Calculated properties

When InGeP in R3m is calculated with HSE06 hybrid DFT, the density of states within about 0.2 eV of the Fermi level is 0.269 states/eV per atom and the mean Fermi velocity is 8.528 10⁵ m/s. When AgHoO2 (silver holmium oxide) in #166 is calculated with SevenNet-0 (machine-learned potential) (remark: not the ground state), the lowest optical phonon at the zone centre (negative if imaginary) is 40.12 cm⁻¹. When antimony(III) fluoride (SbF3) in #194 is calculated with TASK, the computed band gap is 5.41 eV. Experiment gives SbF3 (Ama2) an optical gap of 4.3 eV (UV-vis-NIR absorption edge). We ran OFR2 on GaIn3N2Sb2 in Pm (+2.4% uniaxial strain along [001]) and found that its computed band gap is 0.00 eV. We ran r2SCAN meta-GGA on LiIn5S4Se4 in #111 (+2% uniaxial strain along [110], other dimensions held) and found that its mean electron effective mass is 0.19 electron masses. When C24H16 in #4 (at 4 GPa) is calculated with TASK, the mean electron effective mass is 1.92 electron masses. When Sn3Si7 (tin silicide) in #8 is calculated with PET-OMat-S (machine-learned potential), the elastic Debye temperature is 382.9 K. We ran MACE-MPA-0 (machine-learned potential) on the Ir-Rh-Co compound Ir3RhCo6 in #156 and found that its elastic constant C44 is 97.65 GPa, its Poisson's ratio (Hill average) is 0.291, its longitudinal speed of sound in a polycrystal is 5.643 km/s, its transverse speed of sound in a polycrystal is 3.065 km/s and its elastic Debye temperature is 437.4 K. When the Ti-Ni-Pt-Bi compound Ti3Ni3PtBi4 in #8 is calculated with BEEF-vdW (remark: doubtful: the gap is so narrow that the bands may be inverted), the mean electron effective mass is 0.59 electron masses. When La2Ru2CPb2 in C2/m (at 2 GPa) is calculated with r²SCAN+rVV10, the density of states within about 0.2 eV of the Fermi level is 0.516 states/eV per atom. When Al2SbP in #122 (at 2 GPa) is calculated with r2SCAN meta-GGA, the onset of strong absorption (10 per μm) is 2.688 eV, the reflectance at 589 nm is 30.31 %, the refractive index at 589 nm is 3.439, the extinction coefficient at 589 nm is 0.186, the refractive index at 193 nm is 1.303 and the extinction coefficient at 193 nm is 2.551. When Tl2SnF2Cl4 in C2/m (+1% biaxial strain in the (001) plane) is calculated with rev-vdW-DF2, the computed smallest direct gap is 3.032 eV. We ran DFT (PBEsol) on Mg2Y2MnS6 (magnesium yttrium manganese sulfide) in #12 (remark: doubtful) and found that its hole mass (harmonic mean over directions) is 2.818 m_e. When Ni2PdAl in P4/mmm is calculated with EAM (force field), the volume is 13.5 Å³ per atom. We ran HSE06+D3(BJ) on HfVS4 (hafnium vanadium sulfide) in #12 (on the lattice of HfSnS4) and found that its net magnetic moment is 0.17 μB per atom. We ran r²SCAN+D3(BJ) on C5H3I2N in Fmm2 (+1.5% uniaxial strain along [100]) and found that its volume is 16.3 Å³ per atom. When unstrained C5H3I2N (Fmm2) is measured, the volume is 16.30 Å³/atom (148 K, diffraction).